Calculated properties

r2SCAN meta-GGA predicts that CaSnTe$_{2}$ (calcium tin telluride) [P4/mmm] (-4.5% (001) biaxial strain) has a computed bandgap energy of 0.00 eV.

DFT (PBEsol) gives Hf$_{2}$Pt$_{3}$ intermetallic [I4/mmm] a V/N of 17.3 Å³ per atom.

r2SCAN meta-GGA gives YZrSnC (yttrium zirconium tin carbide) [P6$_{3}$mc] a theoretical density of 6.463 g cm⁻³, a mean nearest-neighbor separation of 2.561 Å, a unit-cell edge length a of 3.481 Å, a unit-cell parameter c of 15.22 Å and a mean distance d$_{avg}$ of the 3 nearest atoms from the Y site of 2.480 Å.

r2SCAN meta-GGA predicts that Ti$_{2}$VW intermetallic [Fm$\bar{3}$m] has a density of states within about 0.2 eV of the Fermi energy of 1.110 states/eV per atom, a mean Fermi speed of 3.516 10⁵ m/s, a spin polarization near E$_{F}$ of 3.02 % and a largest atomic spin magnetic moment of 2.149 μB.

DFT (PBEsol) predicts that K$_{2}$PtS$_{2}$ (potassium platinum sulfide) [Cmc2$_{1}$] (remark: without LO-TO splitting) has a highest phonon wavenumber at q = 0 (without LO–TO splitting) of 352 1/cm.

DFT (PBEsol) gives Cs2MgH4 [I4/mmm] (+1.6% uniaxial strain along [100]) a V/N of 18.9 Å³ per atom. Experimentally, unstrained Cs2MgH4 (Pnma) has a volume of 23.59 Å³/atom (diffraction).

DFT (PBEsol) predicts that BaSc$_{2}$AgZn intermetallic [I4mm] has a computed bandgap energy of 0.00 eV.

r²SCAN+SOC predicts that Ta$_{2}$Si (tantalum silicide) [I4/mcm] has a formation energy per atom of -0.63 eV atom⁻¹. Experimentally, Ta2Si (I4/mcm) has a formation enthalpy of -125.6 kJ/mol (tetragonal).

HSE06 hybrid DFT gives InTe [Fm-3m] (-2.4% biaxial strain in the (111) plane) (remark: doubtful: the k-mesh, or the interpolation on it, may be too coarse; without LO-TO splitting) a highest phonon wavenumber at q = 0 (without LO–TO splitting) of 86 1/cm.

HSE06 hybrid DFT gives LaAgSn intermetallic [P6$_{3}$mc] a computed bandgap energy of 0.00 eV.

r²SCAN+rVV10 gives GeSb$_{2}$Se$_{4}$ [R$\bar{3}$m] (uniaxial [0001] strain of -2.25%) a ⟨ε$_{⊥}$⟩ of 0.445 %.

DFT-LDA gives HS$_{2}$Sb [C2/m] a conduction-band effective mass of 0.34 mₑ.

PET-MAD-S 1.6 (machine-learned potential) gives TiZr$_{2}$Si$_{2}$ (titanium zirconium silicide) [P4/mbm] a bulk modulus B$_{0}$ of 121 GPa.

TPSSh predicts that SrRuTeO6 [P312] has a largest atomic spin magnetic moment of 1.500 μB.

r2SCAN meta-GGA gives Cu2SnS3 [Cc] a V/N of 20.0 Å³ per atom. As measured, it has a volume of 20.06 Å³/atom (293 K, diffraction).

DFT-LDA gives O$_{3}$Sb$_{2}$ [P2$_{1}$/c] (-2.4% (010) biaxial strain) a strain-induced change in total energy of 6.885 meV per atom and an average in-plane stress (tensile positive) of -2.920 GPa.